{"compound": "YScAlN3", "space_group": "P3m1, #156", "system": "+1.2% axial strain in the [1-100] direction", "method": "DFT (LDA)", "a-axis lattice constant [angstrom]": 3.182, "c [angstrom]": 7.638, "D_calc [g/cm^3]": 5.072, "⟨d_NN⟩ [angstrom]": 2.187, "shortest Y nearest-neighbour distance [angstrom]": 2.326, "distance from Y to its farthest first-shell neighbor [angstrom]": 2.339}
{"compound": "PdNi2", "space_group": "P63/mmc", "system": "at 2.5 GPa", "method": "DFT (PBEsol)", "a-axis lattice constant [angstrom]": 4.113, "c [angstrom]": 4.914, "D_calc [g/cm^3]": 10.32, "⟨d_NN⟩ [angstrom]": 2.402, "shortest Pd nearest-neighbour distance [angstrom]": 2.375, "distance from Pd to its farthest first-shell neighbor [angstrom]": 2.674}
{"compound": "VMoC2", "space_group": "R-3m, #166", "method": "DFT (PBEsol)", "a-axis lattice constant [angstrom]": 2.988, "c [angstrom]": 14.70, "D_calc [g/cm^3]": 7.494, "⟨d_NN⟩ [angstrom]": 2.098}
{"compound": "PHF2", "space_group": "P212121, #19", "method": "r2SCAN+D3(BJ)", "a-axis lattice constant [angstrom]": 4.266, "b [angstrom]": 6.098, "c [angstrom]": 7.503, "D_calc [g/cm^3]": 2.381, "⟨d_NN⟩ [angstrom]": 1.507, "shortest H nearest-neighbour distance [angstrom]": 1.409}
{"compound": "TiVO4", "space_group": "P-421m, #113", "system": "+1.5% isotropic strain within the (001) plane", "method": "DFT (PBEsol)", "a-axis lattice constant [angstrom]": 4.630, "c [angstrom]": 5.714, "D_calc [g/cm^3]": 4.415, "⟨d_NN⟩ [angstrom]": 1.898, "shortest O nearest-neighbour distance [angstrom]": 1.875, "distance from O to its farthest first-shell neighbor [angstrom]": 1.993}
{"compound": "W3MoO12", "space_group": "P4/mmm, #123", "method": "DFT (r2SCAN)", "a-axis lattice constant [angstrom]": 7.609, "c [angstrom]": 3.804, "D_calc [g/cm^3]": 6.329, "⟨d_NN⟩ [angstrom]": 1.901}
{"compound": "Sc3In3AlN7", "space_group": "Cm, #8", "system": "+1% isotropic strain within the (001) plane", "method": "DFT (r2SCAN)", "a-axis lattice constant [angstrom]": 14.08, "b [angstrom]": 3.229, "c [angstrom]": 7.796, "D_calc [g/cm^3]": 6.108, "⟨d_NN⟩ [angstrom]": 2.214, "shortest Al nearest-neighbour distance [angstrom]": 2.126}
{"compound": "HfZnO3", "space_group": "R32, #155", "system": "+0.75% axial strain in the [0001] direction", "method": "DFT (PBEsol)", "a-axis lattice constant [angstrom]": 5.245, "c [angstrom]": 14.63, "D_calc [g/cm^3]": 8.341, "⟨d_NN⟩ [angstrom]": 2.024, "shortest Hf nearest-neighbour distance [angstrom]": 2.030, "distance from Hf to its farthest first-shell neighbor [angstrom]": 2.161}
{"compound": "LaCo12B6", "space_group": "R-3m, #166", "measured": "a = 9.499, c = 7.489 Å (SrNi12B6 type, 200 K)", "method": "DFT (PBE)", "a-axis lattice constant [angstrom]": 9.448, "c [angstrom]": 7.445}
{"compound": "Sc5Ga2N7", "space_group": "R-3m", "system": "+0.5% biaxial strain in the (0001) plane", "method": "DFT (PBE)", "a-axis lattice constant [angstrom]": 3.182, "c [angstrom]": 53.23, "D_calc [g/cm^3]": 4.934, "⟨d_NN⟩ [angstrom]": 2.223, "shortest N nearest-neighbour distance [angstrom]": 2.192, "distance from N to its farthest first-shell neighbor [angstrom]": 2.257}
{"compound": "RuCo", "space_group": "C2/m, #12", "method": "DFT (PBE)", "a-axis lattice constant [angstrom]": 9.362, "b [angstrom]": 2.647, "c [angstrom]": 4.464, "D_calc [g/cm^3]": 10.85, "⟨d_NN⟩ [angstrom]": 2.536, "lattice parameter β (conventional cell) [degrees]": 117.7}
{"compound": "Zn2GaIn3O8", "space_group": "R-3m, #166", "system": "+2.4% isotropic strain within the (0001) plane", "method": "DFT (r2SCAN)", "a-axis lattice constant [angstrom]": 6.401, "c [angstrom]": 14.84, "D_calc [g/cm^3]": 6.367, "⟨d_NN⟩ [angstrom]": 2.057, "shortest Zn nearest-neighbour distance [angstrom]": 1.964, "distance from Zn to its farthest first-shell neighbor [angstrom]": 2.087}
{"compound": "Ge3Si3N8", "space_group": "C2, #5", "system": "-3% axial strain in the [001] direction", "method": "DFT (PBEsol)", "a-axis lattice constant [angstrom]": 9.314, "b [angstrom]": 6.729, "c [angstrom]": 6.405, "D_calc [g/cm^3]": 4.703, "⟨d_NN⟩ [angstrom]": 1.763, "shortest N nearest-neighbour distance [angstrom]": 1.730}
{"compound": "zincblende SnGe", "system": "at 3 gigapascals", "method": "DFT (PBE)", "a-axis lattice constant [angstrom]": 6.091, "D_calc [g/cm^3]": 5.624, "⟨d_NN⟩ [angstrom]": 2.638, "shortest Sn nearest-neighbour distance [angstrom]": 2.638, "distance from Sn to its farthest first-shell neighbor [angstrom]": 2.638, "ΔV/V_0 [%]": -5.660}
{"compound": "Ba3In2O5F2", "space_group": "I4/mmm, #139", "measured": "a = 4.18, c = 22.82 Å (joint powder X-ray and neutron refinement)", "method": "DFT (PBEsol)", "a-axis lattice constant [angstrom]": 4.182, "c [angstrom]": 22.63, "D_calc [g/cm^3]": 6.375, "⟨d_NN⟩ [angstrom]": 2.337}
{"compound": "Mg2CdZnO4", "space_group": "Pm", "method": "DFT (PBE)", "a-axis lattice constant [angstrom]": 5.399, "b [angstrom]": 3.360, "c [angstrom]": 5.893, "D_calc [g/cm^3]": 4.511, "⟨d_NN⟩ [angstrom]": 2.019, "lattice parameter β (conventional cell) [degrees]": 90.35}
{"compound": "Ti2N2O", "space_group": "Cmc21", "system": "+1% uniaxial strain along [100]", "method": "DFT (PBEsol)", "a-axis lattice constant [angstrom]": 10.12, "b [angstrom]": 5.948, "c [angstrom]": 5.403, "D_calc [g/cm^3]": 2.855, "⟨d_NN⟩ [angstrom]": 1.845, "shortest O nearest-neighbour distance [angstrom]": 1.815}
{"compound": "L12 HfRh3", "system": "at 8 gigapascals", "measured": "HfRh3 (Cu3Au type, Pm-3m) at ambient pressure: a = 3.916 Å", "method": "DFT (r2SCAN)", "a-axis lattice constant [angstrom]": 3.873, "D_calc [g/cm^3]": 13.93, "⟨d_NN⟩ [angstrom]": 2.738, "shortest Hf nearest-neighbour distance [angstrom]": 2.738, "distance from Hf to its farthest first-shell neighbor [angstrom]": 2.738, "ΔV/V_0 [%]": -3.026}
{"compound": "BaCuSnO4", "space_group": "I4mm, #107", "system": "at 8 gigapascals", "method": "DFT (PBEsol)", "a-axis lattice constant [angstrom]": 3.763, "c [angstrom]": 12.69, "D_calc [g/cm^3]": 7.088, "⟨d_NN⟩ [angstrom]": 2.075}
{"compound": "EuCuC4", "space_group": "I4/mmm, #139", "method": "PBE+U", "a-axis lattice constant [angstrom]": 9.777, "c [angstrom]": 6.934}
{"compound": "CuMnO2", "space_group": "P-1, #2", "system": "-1.5% axial strain in the [001] direction", "measured": "CuMnO2 (triclinic distorted delafossite, C-1 setting, P-1): a = 5.575, b = 2.88, c = 5.893 Å (2 K, neutron powder diffraction, on the paper's own axes); unstrained CuMnO2 (crednerite, C2/m): density 5.3 g/cm³", "method": "DFT (PBE)", "a-axis lattice constant [angstrom]": 2.897, "b [angstrom]": 3.194, "c [angstrom]": 5.840, "D_calc [g/cm^3]": 5.290, "⟨d_NN⟩ [angstrom]": 1.863, "shortest Cu nearest-neighbour distance [angstrom]": 1.841}
{"compound": "VFeCl6", "system": "isolated sheet", "method": "DFT (PBEsol)", "remark": "doubtful", "a-axis lattice constant [angstrom]": 5.959}
{"compound": "CuFeSe2 (copper iron selenide)", "space_group": "P3m1, #156", "system": "-1.5% isotropic strain within the (0001) plane", "measured": "unstrained CuFeSe2 (eskebornite, Pm-3m): density 5.44 g/cm³ (calculated from X-ray cell)", "method": "DFT (PBE)", "a-axis lattice constant [angstrom]": 3.847, "c [angstrom]": 6.601, "D_calc [g/cm^3]": 5.443, "⟨d_NN⟩ [angstrom]": 2.371, "shortest Se nearest-neighbour distance [angstrom]": 2.338, "distance from Se to its farthest first-shell neighbor [angstrom]": 2.422}
{"compound": "ThRh3", "space_group": "Pm-3m, #221", "measured": "a = 4.139 Å (Cu3Au type)", "method": "DFT (r2SCAN)", "a-axis lattice constant [angstrom]": 4.103, "D_calc [g/cm^3]": 13.00, "⟨d_NN⟩ [angstrom]": 2.901}